First-principles data

Within DFT-PBEsol, AuCd3 in Pm-3m (-0.8% biaxial strain in the (001) plane) is found to have a mass per unit volume of 11.61 g/cc, a mean NN distance of 2.981 angstrom, a minimum first-shell distance around Cd of 2.981 angstrom, a d_max from Cd to its first coordination shell of 3.010 angstrom and a strain component in the direction normal to (001) of 1.182 %. When unstrained AuCd3 (Cu3P type, P63cm) is measured, the density is 10.88 g/cm³ (X-ray density, X-ray diffraction).

Within DFT-PBE, cubic CsHgCl3 in Pm-3m (-0.75% uniaxial strain along [110]) is found to have a mass per unit volume of 4.645 g/cc, a mean NN distance of 2.916 angstrom, a minimum first-shell distance around Hg of 2.695 angstrom, a d_max from Hg to its first coordination shell of 2.707 angstrom and an average transverse strain of 0.282 %.

Bi2AsTe3 in P-3m1 was studied in DFT-PBEsol, where its mass per unit volume equals 8.086 g/cc, its mean NN distance equals 3.073 angstrom, its a equals 4.385 angstrom, its c-axis lattice parameter equals 10.80 angstrom and its mean As-site bond distance (CN = 6) equals 2.978 angstrom.

Within DFT-PBE, ilmenite magnesium titanate is found to have a mass per unit volume of 3.793 g/cc, a mean NN distance of 1.911 angstrom, an a of 5.096 angstrom, a c-axis lattice parameter of 14.03 angstrom and a mean Ti-site bond distance (CN = 6) of 2.000 angstrom. Experimentally, it has a density of 4 g/cm³ (hexagonal, approximate) and a = 5.054, c = 13.898 Å (ilmenite, ceramic, hexagonal setting, X-ray diffraction).

Na2TaNbO6 in P4mm was studied in DFT-PBE, where its mass per unit volume equals 5.448 g/cc, its mean NN distance equals 2.068 angstrom, its a equals 3.959 angstrom, its c-axis lattice parameter equals 8.087 angstrom and its mean Na-site bond distance (CN = 12) equals 2.830 angstrom.

Within DFT-r2SCAN, cadmium in R-3m is found to have a mass per unit volume of 8.513 g/cc, a mean NN distance of 3.036 angstrom, an a of 3.261 angstrom, a c-axis lattice parameter of 7.144 angstrom and a min. NN distance for Cd of 3.036 angstrom. Experiment gives Cd (hcp, P63/mmc) a density of 8650 kg/m³, or 8.65 g/cm³ (293 K).

Al3InN4 in Pm-3m was studied in DFT (LDA), where its mass per unit volume equals 5.574 g/cc, its mean NN distance equals 2.109 angstrom, its a equals 4.217 angstrom and its mean Al-site bond distance (CN = 6) equals 2.109 angstrom.

HgZnTe2 in P3m1 was studied in DFT-PBE, where its mass per unit volume equals 6.532 g/cc, its mean NN distance equals 2.737 angstrom, its a equals 4.525 angstrom, its c-axis lattice parameter equals 7.471 angstrom and its mean Te-site bond distance (CN = 4) equals 2.784 angstrom.